{"formula": "Mg2Ag6B", "sg": "Fm-3m, cubic", "case": "constrained to the Mg2Pt6B lattice", "xc": "DFT-PBEsol", "computed bandgap [eV]": 0.00}
{"formula": "beryllium telluride", "sg": "P42/mnm, tetragonal", "xc": "GW (G₀W₀@r2SCAN)", "photon energy at which the absorption coefficient reaches 10 μm⁻¹ [eV]": 4.677, "reflectivity at 589 nm [%]": 19.63, "refractive index at 589 nm": 2.591, "optical constant k at λ = 589 nm": 0.000, "refractive index at 193 nm": 2.762, "optical constant k at λ = 193 nm": 3.199, "measured": "BeTe (F-43m): refractive index = 2.65 (at 589 nm)"}
{"formula": "LaIr2B2N", "sg": "I4/mmm, tetragonal", "case": "+0.8% axial strain in the [001] direction", "xc": "SCAN+rVV10", "volume [Å³ per atom]": 12.5}
{"formula": "ZnPb3S4", "sg": "C2/m", "xc": "DFT-PBEsol", "remark": "doubtful", "CBM effective mass [m0]": 0.22}
{"formula": "In3GaAlN5", "sg": "R3m", "xc": "DFT-HSE06", "computed minimum direct band gap [eV]": 1.186, "directionally averaged hole effective mass (harmonic mean) [m0]": 0.366}
{"formula": "Tl2Ga2AlAs5", "sg": "R3m, rhombohedral", "xc": "DFT-PBEsol", "elastic stiffness coefficient c33 [GPa]": 114.0, "elastic stiffness coefficient c44 [GPa]": 26.66, "polycrystalline Poisson's ratio ν (Hill average)": 0.282, "longitudinal wave speed cL in a polycrystal [km/s]": 3.987, "polycrystalline shear wave velocity [km/s]": 2.197, "ΘD (elastic) [K]": 247.4}
{"formula": "In5AlN4As2", "sg": "P3m1, trigonal", "xc": "PET-OMat-S (machine-learned potential)", "elastic stiffness coefficient c44 [GPa]": 24.59, "polycrystalline Poisson's ratio ν (Hill average)": 0.366, "empirical Vickers hardness estimate [GPa]": 3.715, "longitudinal wave speed cL in a polycrystal [km/s]": 4.426, "polycrystalline shear wave velocity [km/s]": 2.037, "ΘD (elastic) [K]": 256.8}
{"formula": "lanthanum sesquiselenide", "sg": "Pnma, orthorhombic", "xc": "DFT (LDA)", "remark": "doubtful: it includes the strain energy of another functional's geometry", "formation energy [eV/atom]": -2.03, "measured": "La2Se3 (I-43d): formation enthalpy = -933.5 kJ/mol"}
{"formula": "MgTi2B6", "sg": "P6/mmm, hexagonal", "case": "constrained to the MgSc2B6 lattice", "xc": "DFT-PBEsol", "electron-phonon resistivity at 300 K [μΩ·cm]": 17.9}
{"formula": "ScInN2", "sg": "Pmmn", "xc": "DFT-PBEsol", "directionally averaged hole effective mass (harmonic mean) [m0]": 0.573, "shear modulus (VRH average) [GPa]": 114.3, "Hill Young's modulus EH [GPa]": 286.6, "polycrystalline Poisson's ratio ν (Hill average)": 0.254, "longitudinal wave speed cL in a polycrystal [km/s]": 7.257}
{"formula": "Ag2CdSiSe3Te", "sg": "Cm", "xc": "DFT-PBEsol", "shear modulus (VRH average) [GPa]": 15.06, "Hill Young's modulus EH [GPa]": 41.19, "polycrystalline Poisson's ratio ν (Hill average)": 0.367, "longitudinal wave speed cL in a polycrystal [km/s]": 3.550, "polycrystalline shear wave velocity [km/s]": 1.625}
{"formula": "Hf2InN", "sg": "P63/mmc, hexagonal", "xc": "LDA (VWN)", "N(E) within ~0.2 eV of EF [states/eV per atom]": 0.360}
{"formula": "BaSi4O9", "sg": "C2", "xc": "DFT-PBEsol", "formation energy [eV/atom]": -2.90}
{"formula": "KFeF6", "sg": "R-3m, rhombohedral", "xc": "DFT-PBEsol", "elastic stiffness coefficient c44 [GPa]": 6.03, "largest single-site spin moment (m_max) [μ_B]": 2.237, "polycrystalline Poisson's ratio ν (Hill average)": 0.315, "longitudinal wave speed cL in a polycrystal [km/s]": 2.900, "polycrystalline shear wave velocity [km/s]": 1.508, "ΘD (elastic) [K]": 206.8}
{"formula": "CaAg2Sn3", "sg": "P6/mmm, hexagonal", "xc": "HSEsol", "elastic stiffness coefficient c33 [GPa]": 128.2, "elastic stiffness coefficient c44 [GPa]": 1.68, "polycrystalline Poisson's ratio ν (Hill average)": 0.410, "longitudinal wave speed cL in a polycrystal [km/s]": 3.323, "polycrystalline shear wave velocity [km/s]": 1.297, "ΘD (elastic) [K]": 149.9}
{"formula": "TaTiSi2As2", "sg": "P4mm", "case": "on the lattice of TaVSi2As2", "xc": "DFT-r2SCAN", "mean distance to the closest neighbouring atom [Å]": 2.565, "⟨dNN⟩ (Ti site, 9-fold coordination) [Å]": 2.616}
{"formula": "Cu2Al5", "sg": "C2/m, monoclinic", "xc": "DFT-HSE06", "formation energy [eV/atom]": -0.04}
{"formula": "Zr3Zn", "sg": "Pm-3m, cubic", "xc": "PET-OMat-S (machine-learned potential)", "formation energy [eV/atom]": -0.13}
{"formula": "Ca4PoTe3", "sg": "Pm-3m", "xc": "revTPSS", "formation energy [eV/atom]": -1.68}
{"formula": "AgHg2InTe3Se", "sg": "Cm", "xc": "DFT (LDA)", "remark": "doubtful: it includes the strain energy of another functional's geometry", "formation energy [eV/atom]": -0.19}
{"formula": "Rb2CdO2", "sg": "Ibam, orthorhombic", "xc": "DFT (LDA)", "lowest ω_opt(Γ) (< 0 if imaginary) [cm⁻¹]": -39.57}
{"formula": "vacancy-ordered double perovskite cesium hexaiodotellurate", "xc": "r2SCAN+D3(BJ)-ATM", "remark": "without LO-TO splitting", "maximum zone-center phonon frequency (no LO-TO splitting) [cm⁻¹]": 158}
{"formula": "CdSiP2", "sg": "I-42d", "case": "-1.5% biaxial strain in the (001) plane, other dimensions held", "xc": "DFT-HSE06", "computed bandgap [eV]": 2.06, "measured": "unstrained CdSiP2 (chalcopyrite, I-42d): band gap = 2.15 eV"}
{"formula": "CaIn2Te4", "sg": "I4/m, tetragonal", "xc": "PET-OMAD-S (machine-learned potential)", "remark": "without LO-TO splitting", "maximum zone-center phonon frequency (no LO-TO splitting) [cm⁻¹]": 190}
{"formula": "BaGa4Ge3", "sg": "P4/mmm, tetragonal", "xc": "DFT-r2SCAN", "phonon-induced electrical resistivity parallel to the basal plane at 300 K [μΩ·cm]": 12.65, "e-ph resistivity at 300 K (I ∥ c) [μΩ·cm]": 98.11, "electron-phonon coupling parameter": 0.528, "conduction-electron mean free path at 300 K [nm]": 8.636}
{"formula": "ZrTaNb2N4", "sg": "P3m1", "xc": "DFT-PBEsol", "electron-phonon resistivity at 300 K [μΩ·cm]": 23.4}
{"formula": "Sn4PN7", "sg": "R3, rhombohedral", "xc": "DFT-PBEsol", "excess enthalpy over a mechanical mixture of Pa-3 SnN2 and Pa-3 SnP2 [meV/atom]": 112.0}
{"formula": "ScSb2Se2S2Br", "sg": "C2/m, monoclinic", "xc": "HSE06+D3(BJ)", "volume [Å³ per atom]": 23.4}
{"formula": "CdInGaSe2Te2", "sg": "C2", "case": "-2.4% uniaxial strain along [001]", "xc": "DSH", "computed minimum direct band gap [eV]": 2.031}
{"formula": "FrCsBaSrF6", "sg": "F-43m", "xc": "DFT-r2SCAN", "crystal density [g cm⁻³]": 4.852, "mean distance to the closest neighbouring atom [Å]": 2.617, "length of lattice vector a [Å]": 9.835, "mean Fr–neighbor distance (12 nearest neighbors) [Å]": 3.478, "mean Cs–neighbor distance (12 nearest neighbors) [Å]": 3.478}
{"formula": "ZnCd2C3N6", "sg": "C2/m, monoclinic", "xc": "MS-B86bl", "excess enthalpy over a mechanical mixture of R-3m CdCN2 and R-3m ZnCN2 [meV/atom]": 9.131}
{"formula": "TaN", "sg": "I41md", "case": "+0.8% biaxial strain in the (001) plane", "xc": "HSEsol", "computed minimum direct band gap [eV]": 1.282}